r2SCAN+rVV10 run on potassium copper niobium sulfide K₂CuNbS₄ (space group Fddd), Zn-on-Cu substitution, 1 out of 4 finished: net spin moment of the cell = 1 μB, largest spin moment on one atom = 0.350 μB
HSE06 run on SrPo (space group Fm-3m), (001) surface, 6.8 Å film finished: ionization potential = 4.99 eV
PET-OMAD-S (machine-learned potential) run on SrAuSbSe₃ (space group P2₁/m) finished: lowest optical phonon at the zone centre (negative if imaginary) = 25.22 cm⁻¹
HSE06 run on post-perovskite MgGeO3 (space group Cmcm) finished: computed widest gap near the Fermi level = 4.745 eV, computed gap between filled and empty levels = 4.745 eV [observed: MgGeO3 (Pbca): optical gap 5.68 eV (polycrystal, 295 K, diffuse reflectance)]
mBJ run on ordered Sn₀.₀₆₂₅Ge₀.₁₂₅Si₀.₈₁₂₅ (space group P4̄2m), In-on-Ge substitution (site 1 of 2), 1 out of 4 (remark: doubtful) finished: net spin moment of the cell = 0.333 μB, largest spin moment on one atom = 0.037 μB
BEEF-vdW run on TaWSSe₃ (space group Cm) finished: density of states within about 0.4 eV of the Fermi level = 0.350 states/eV per atom
HSE06 run on In₃Al₂NP₄ (space group Cm), neutral missing P atom (next to 2 Al and 2 In), 30 atoms per supercell (remark: doubtful) finished: computed widest gap near the Fermi level = 0.546 eV
HSE12s run on SrGeTeO₆ (space group P312), (112̄0)-oriented surface, thickness t = 7.6 Å finished: electron affinity = 4.38 eV
HSE06 run on ordered GaSe₀.₅S₀.₅, sheet finished: ionization potential = 6.47 eV
PET-OMat-S (machine-learned potential) run on Ga₂AlPAs₂ (space group Imm2) finished: energy of formation = -0.42 eV per atom
SOGGA run on ordered ScSe₀.₅S₀.₅ (space group P6₃/mmc) finished: density of states within about 0.4 eV of the Fermi level = 0.396 states/eV per atom
r2SCAN+D3(BJ) run on 12H polytype of cadmium diiodide (space group P3̄m1), sheet, 1 layer thick finished: energy of formation = -0.89 eV per atom